First-principles data

cubic LaFeO3 by AM05 => mean density of states in a window of roughly ±0.2 eV centred on EF 0.477 states/eV per atom, spin polarization ratio near the Fermi energy -63.06 %, max. atomic spin moment ms 2.435 μB [experiment: LaFeO3 (orthorhombic perovskite, Pnma): ordered moment = 4.6 μB (for Fe)]
In5AlN6 in P31m by PET-MAD-S 1.6 (machine-learned potential) => E_f -0.36 eV atom⁻¹
ZrNb2TaN4 in Cm by DFT-PBE => average volume per atom 11.3 Å3/atom
ordered Mg0.25Cd0.5Hg0.25Te in Pm by PBE+D3(BJ) (remark: doubtful: it includes the strain energy of another functional's geometry) => E_f -0.36 eV atom⁻¹
SrAl2SnO6 in R32 by MACE-MPA-0 (machine-learned potential) => E_f -2.54 eV atom⁻¹
wurtzite ZnSe by DFT (LDA) => arithmetic mean of the Voigt and Reuss shear moduli 28.04 GPa, E_VRH 74.01 GPa, elastic stiffness constant C11 107.7 GPa, elastic stiffness constant C12 53.92 GPa, elastic stiffness constant C13 41.30 GPa [experiment: ZnSe (F-43m): shear modulus = 29 GPa (polycrystal, 298 K), Young's modulus = 70.97 GPa]
ordered Hf0.5Ti0.5O2 in I-4m2 by DFT-PBEsol => calculated VBM–CBM gap 2.22 eV [experiment: Hf0.5Ti0.5O2 (orthorhombic, Pbcn): optical gap = 3.42 eV (film, annealed, indirect allowed transition, XPS Hf:Ti 0.38:0.62, optical absorption)]
hcp Al, -1% biaxial strain in the (0001) plane by EAM (force field) => lowest Γ-point phonon frequency excluding acoustic modes (imaginary reported as negative) 121.1 cm⁻¹
AlBP2 in P3m1, +2% biaxial strain in the (0001) plane, other dimensions held by DFT-PBEsol => calculated VBM–CBM gap 0.47 eV
SiPb in I-4m2 by RPBE (remark: doubtful: it includes the strain energy of another functional's geometry) => E_f 0.65 eV atom⁻¹
Al2MnNi in P4/mmm by DFT-r2SCAN => mean density of states in a window of roughly ±0.2 eV centred on EF 0.472 states/eV per atom, ⟨vF⟩ 4.719 10⁵ m/s, spin polarization ratio near the Fermi energy 8.00 %, max. atomic spin moment ms 2.873 μB
Ni3Pd in Pm-3m, on the lattice of PdPt3 by DFT-r2SCAN => magnetization M 0.72 μ_B/atom [experiment: unstrained Ni0.75Pd0.25 (alloy, Fm-3m): saturation moment per atom = 0.59 μB]
In3GaAl2N6 in P3m1, +1.5% uniaxial strain along [1-100] by DFT-PBEsol => mh* (harmonic average over directions) 0.502 m_0, ΔE vs. the undeformed cell 1.768 meV per atom, stress along the uniaxial loading direction (positive for tension) 3.005 GPa
ordered Mg0.5Hg0.5Br2 in P-4m2 by GW (G0W0@LDA) => calculated Eg (direct) 3.440 eV
ordered Ge0.125Sn0.875 in P-43m by DFT-r2SCAN => density ρ 5.570 g/cm^3, mean NN distance 2.751 angstrom, a-axis length 6.458 angstrom, mean distance between the tin site and the 4 closest atoms 2.811 angstrom
rutile GeO2, -1.5% uniaxial strain along [001] by rigid-ion Morse (force field) => ΔE vs. the undeformed cell 3.216 meV per atom, stress along the uniaxial loading direction (positive for tension) -7.388 GPa
SnPb2Se2Te in P3m1 by DFT-r2SCAN (remark: doubtful: it includes the strain energy of another functional's geometry) => E_f -0.54 eV atom⁻¹
marcasite-type RuAs2 in Pnnm by DFT-r2SCAN => arithmetic mean of the Voigt and Reuss shear moduli 118.5 GPa, E_VRH 285.9 GPa, VRH Poisson's ratio 0.206, vL (polycrystal) 6.235 km/s, aggregate shear-wave velocity VS 3.796 km/s
MgZnO2 in Cm by DFT-PBE => density ρ 5.101 g/cm^3, mean NN distance 2.134 angstrom, a-axis length 13.21 angstrom, lattice parameter b 3.042 angstrom, lattice constant c 6.075 angstrom, conventional unit cell angle β 103.3 degrees
Ga5AlN6 in P31m, +2% uniaxial strain along [11-20], other dimensions held by GFN1-xTB (tight binding) => ΔE vs. the undeformed cell 2.759 meV per atom, stress along the uniaxial loading direction (positive for tension) 3.362 GPa
TaW2Mo2C5 in P3m1, P3m1 order with 20% unlike pairs by DFT-PBEsol => average volume per atom 10.4 Å3/atom
ordered Ga0.5Al0.5As0.5Sb0.5 in P3m1 by DFT-r2SCAN => average volume per atom 25.9 Å3/atom
GeSb2S4 in R3m, +1.5% biaxial strain in the (0001) plane, other dimensions held by rev-vdW-DF2 => mean NN distance 2.677 angstrom, distance from antimony to the closest atom in its first coordination shell 2.679 angstrom, longest Sb–neighbour distance in the first coordination sphere 2.931 angstrom
ScMn2AlAs in I4mm, spins ferromagnetic by DFT-r2SCAN (remark: doubtful: it includes the strain energy of another functional's geometry) => E_f -0.44 eV atom⁻¹